| Compound | Space group | Case | observed | Theory | Remark | Result |
|---|---|---|---|---|---|---|
| AgAlSn | F4̄3m | in the unit cell of PtAlSn | - | HSE06 | - | calculated Eg 0.00 eV |
| ZrCdGa₂ | P4/mmm | - | - | r2SCAN+SOC | doubtful | mean Fermi speed 7.955 10⁵ m/s |
| BeCd₂ZnTe₄ | R3m | - | - | PET-OMAD-S (machine-learned potential) | without LO-TO splitting | highest optical phonon frequency at Γ 462 cm⁻¹ |
| Rb2SCl6 | Fm-3m | -0.5% uniaxial strain along [111] | - | B1WC | - | calculated Eg 3.03 eV |
| YAlN₂ | P3m1 | - | - | DD-RSH-CAM | - | calculated lowest direct band-gap energy E_dir 3.869 eV |
| L12 TaRh3 | Pm-3m | - | volume 14.38 Å³/atom (diffraction) | BLYP | - | volume 15.4 Å3/atom |
| Co₇Ge | Fm3̄m | - | - | RPA@PBEsol | doubtful: it includes the strain energy of another functional's geometry | E_form -0.04 eV per atom |
| MgTiZnGa | Pmmm | - | - | r2SCAN+D3(BJ)-ATM | - | volume 15.8 Å3/atom |
| Hg₃CdS₄ | P4̄3m | - | - | PBEsol | - | lowest Γ-point phonon frequency excluding acoustic modes (imaginary reported as negative) 23.46 cm⁻¹ |
| B₇NSb₆ | R3 | - | - | r²SCAN | without LO-TO splitting | highest optical phonon frequency at Γ 743 cm⁻¹ |
| 1T-VTe₂ | - | [11̄00]–[112̄0] shear strain: +4.5% | - | rVV10 | - | magnetic moment 0.40 μ_B/atom |
| Sc₂AlSiGe | Imm2 | - | - | PET-OMat-S (machine-learned potential) | - | E_form -0.67 eV per atom |